ordered Al$_{0.75}$In$_{0.25}$As in P$\bar{4}$3m, -1% [110] uniaxial strain by r2SCAN → average volume per atom 24 Å³/atom
NiCl2, sheet by PBEsol → E$_{vac}$ − E$_{CBM}$ 5.4 eV
BP2N in Pmm2 by r2SCAN (remark: doubtful: it includes the strain energy of another functional's geometry) → ΔH$_{f}$ 0.4 eV per atom
wurtzite aluminum nitride, -2.4% (0001) biaxial strain by AM05 → frequency of the lowest Γ-point optical mode (negative values denote imaginary frequencies) 223.3 cm⁻¹
ordered GaSe$_{0.5}$S$_{0.5}$, sheet, biaxial strain ε$_{∥}$ = -1% by r2SCAN (remark: doubtful) → E$_{vac}$ − E$_{CBM}$ 3.6 eV
K$_{2}$PbSnCl$_{6}$ in P4/mmm by r2SCAN → average volume per atom 35 Å³/atom
Si2As2O in Cmc21 by SevenNet-0+D3(BJ) (machine-learned potential) (remark: doubtful: it relaxed to a cell whose proportions differ from the given one's by over 8%) → bulk modulus B$_{0}$ 30 GPa
Ge$_{4}$SSe$_{2}$Te in Pm, +0.75% [100] uniaxial strain by PBE0@PBE → calculated bandgap 1.8 eV
19H-silicon carbide, +0.5% (10$\bar{1}$0) biaxial strain by PBE → average volume per atom 11 Å³/atom [measured: unstrained SiC (P3m1): volume = 10.34 Å³/atom (diffraction)]
BST50 in Fm$\bar{3}$m, P = 2.5 GPa by PBE → average volume per atom 12 Å³/atom
tetragonal BaTiO3 in P4mm, +3% biaxial strain in the (110) plane, other dimensions held by PBE → average nearest-neighbor distance 2.103 Å, smallest first-neighbour distance of barium 2.844 Å, distance from Ba to its farthest first-shell neighbor 3.112 Å
MgCdZn2Se4 in Pm by PBE → ΔH$_{f}$ -0.8 eV per atom